First-principles data

At the MGGAC level, orthorhombic KMn$_{2}$F$_{7}$ (Cmmm, #65) shows a maximum atom-resolved spin moment of 3.790 μB.
At the HSE06 level, trigonal Ba$_{3}$ScMn$_{2}$O$_{9}$ (P-3m1, #164) shows a maximum atom-resolved spin moment of 2.953 μB.
At the r2SCAN level, trigonal NpH$_{3}$ (P-3m1, #164) (biaxial ε$_{∥}$ = +3.6%, (0001) plane) (remark: doubtful: the result may have an error that comes from the set-up or the analysis) shows a maximum atom-resolved spin moment of 3.066 μB.
According to TASK, Mg2Sc2MnS6 (C2/m) has a maximum atom-resolved spin moment of 4.535 μB.
According to WC, trigonal KNiGaF$_{6}$ (P312, #149) (↑↑↓) has a maximum atom-resolved spin moment of 1.634 μB and an energy measured from the state obtained with initially parallel spins of -0.564 meV per Ni atom.
According to HSE06, La3TiAl2O9 (P-3m1) (at 12 GPa) has a maximum atom-resolved spin moment of 0.803 μB.
According to PBEsol+U+D4, monoclinic Na$_{2}$PuCl$_{6}$ (C2/m, #12) has a maximum atom-resolved spin moment of 4.006 μB.
At the r2SCAN+rVV10 level, tetragonal Pb$_{4}$MnSe$_{2}$Te$_{3}$ (I4mm, #107) (remark: not the ground state) shows a maximum atom-resolved spin moment of 4.587 μB.
At the HSE06 level, cubic Rb$_{2}$LiNiF$_{6}$ (Fm-3m, #225) (alternating spin-up and spin-down (111) planes) shows a maximum atom-resolved spin moment of 1.048 μB.
According to LDA+U, Ba2PbMnO6 (P-3m1) (spins up-up-down) has a maximum atom-resolved spin moment of 3.024 μB.
According to HSE06, PuAl3 (Pm-3m) (+4.5% biaxial strain in the (001) plane) (remark: doubtful: the result may have an error that comes from the set-up or the analysis) has a maximum atom-resolved spin moment of 4.762 μB.
According to SCAN, orthorhombic MoGa$_{2}$SbO$_{8}$ (Cmmm, #65) (remark: not the ground state) has a maximum atom-resolved spin moment of 0.873 μB.
At the HSE06 level, orthorhombic Sc$_{2}$MnTeO$_{8}$ (Cmmm, #65) (FM state) shows a maximum atom-resolved spin moment of 3.010 μB and an optical transition energy (median) of 7.892 eV.
According to TASK, trigonal Mg$_{2}$NiO$_{3}$ (P-3m1, #164) has a maximum atom-resolved spin moment of 1.696 μB.
According to PBE0, monoclinic KNaMnCl$_{6}$ (C2, #5) (120° spin spiral) has a maximum atom-resolved spin moment of 3.068 μB and an energy relative to the ferromagnetically initialized state of 1.223 meV per Mn atom.
At the optB88-vdW level, beta-O (pressure: 1 GPa) shows a maximum atom-resolved spin moment of 1.000 μB.
As measured, SrMnBi2 (I4/mmm) at ambient pressure has an ordered moment of 3.75 μB (single crystal, for Mn, 10 K, single-crystal neutron diffraction). At the PBEsol level, tetragonal SrMnBi$_{2}$ (I-4m2, #119) (pressure: 6 GPa) shows a maximum atom-resolved spin moment of 3.532 μB.
At the PBEsol level, inverse Heusler Mn$_{2}$CoAl (remark: doubtful) shows a maximum atom-resolved spin moment of 2.420 μB.
At the SCAN0 level, triclinic CuFeBr$_{2}$I$_{2}$ (P1, #1) shows a maximum atom-resolved spin moment of 3.977 μB.
According to HSE06, CsFeO6I (P312) (at 5 GPa) has a maximum atom-resolved spin moment of 1.916 μB and an optical transition energy (median) of 9.156 eV.
According to LDA+U, tetragonal Pu$_{2}$SOCl$_{2}$ (P-4m2, #115) has a maximum atom-resolved spin moment of 4.633 μB.
At the LAK level, Cs2IrCl2Br4 (I4/mmm) shows a maximum atom-resolved spin moment of 0.736 μB.
According to LDA, rhombohedral Tl$_{4}$MnSnF$_{12}$ (R-3m, #166) (pressure: 6 GPa) has a maximum atom-resolved spin moment of 2.779 μB.
According to r2SCAN, cubic Mo$_{4}$MnGaSe$_{8}$ (F-43m, #216) (biaxial ε$_{∥}$ = -2%, (111) plane) has a maximum atom-resolved spin moment of 3.215 μB.